Crystal, Space group, System, Theory, Remark, Volume [Å³ per atom], measured
F6 O2 Si1 Zn3, "P-3m1, no. 164", -, SevenNet-l3i5+D3(BJ) (machine-learned potential), -, 13, -
ordered RbTe0.5Se0.5S2, "P1, no. 1", +2.4% uniaxial strain parallel to [001], r2SCAN, -, 32, -
alpha-KTe, -, at a pressure of 0.5 GPa, r2SCAN, "doubtful: differences from other cells or methods may come from unequal k-meshes, smearings or other settings", 42, KTe (P-62m) at ambient pressure: volume = 43.66 Å³/atom (diffraction)
AuHgS, Cmcm, -, PBEsol, -, 24, -
S6 Sn5, "C2/m, no. 12", -, PBEsol, -, 24, -
As1 Sb1, "Fm-3m, no. 225", -, r2SCAN+rVV10, -, 24, As1 Sb1 (R-3m): volume = 25.35 Å³/atom (diffraction)
F6 Sr1 Ti1, "Fm-3m, no. 225", -, r2SCAN, -, 20, -
Co1 Ru1 Zr4, "I422, no. 97", -, r2SCAN, -, 19, -
Au1 Ir3, "I4/mmm, no. 139", -, r2SCAN, -, 15, -
Au1 Ni2 Sn4, "R-3m, no. 166", at a pressure of 16 GPa, PBEsol, -, 17, -
N3 Ti2 Zr1, "I4/mmm, no. 139", -1.5% uniaxial strain parallel to [110], r2SCAN, -, 10, -
CsBrF6, R-3m, -3% uniaxial strain along [0001], PET-MAD-S 1.6+D3(BJ) (machine-learned potential), -, 18, unstrained CsBrF6 (R-3): volume = 17.48 Å³/atom (diffraction)
ordered Mo0.5W0.5Ge2, "Cmmm, no. 65", at a pressure of 8 GPa, r2SCAN, -, 14, -
Al3 Cu3 Ni1, "R3m, no. 160", -, PET-OMat-S (machine-learned potential), -, 13, -
Bi2 S4 Sr1, "Cmcm, no. 63", -, rev-vdW-DF2, -, 26, -
Al5 W1, "R32, no. 155", (10-10) plane strained biaxially by +2%, r2SCAN+SOC, -, 16, -
Zn2OS, Pmmn, -, PBEsol, -, 13, -
Al8 Bi3 P5, "Amm2, no. 38", -, HSE06, -, 24, -
Ca1 Rb2 Sn1 Te4, "I-42m, no. 121", -, PBEsol, -, 37, -
MgCePd2P2, P-3m1, -, N12, -, 16, -
Al3 Mo1 Ru4, "P4/mmm, no. 123", -, HSE06, -, 13, -
C4 Hf5 O1, "Immm, no. 71", -, MACE-MPA-0 (machine-learned potential), -, 12, -
Cu2 Pt1 Te6, "P-31m, no. 162", -, PBEsol, -, 23, -
Al4 Y1 Zr2, "I4/mmm, no. 139", -, PBEsol, -, 20, -
Fe1 Nb1 Ti3, "C2/m, no. 12", at a pressure of 6 GPa, PBEsol, -, 14, -
Co1 Ru2 Sc1, "P4/mmm, no. 123", -, vdW-DF2, -, 15, -
MgSnSe2, P4/mmm, -, WC, -, 24, -
Ba2 Bi2 O5, "P2_1/c, no. 14", -, SevenNet-l3i5 (machine-learned potential), -, 20, -
In3 Ti4 V1, "I4/mmm, no. 139", +3% uniaxial strain parallel to [100], SG4, -, 18, -
Sb8 Se9, "R-3m, no. 166", (0001) plane strained biaxially by -1%, r2SCAN+D3(BJ), -, 27, -
Fe4PtNi, P6/mmm, -2% biaxial strain in the (0001) plane, PBEsol, -, 11, -
Ca1 Mg1 Rh2 Si2, "P-3m1, no. 164", -, r2SCAN, -, 18, -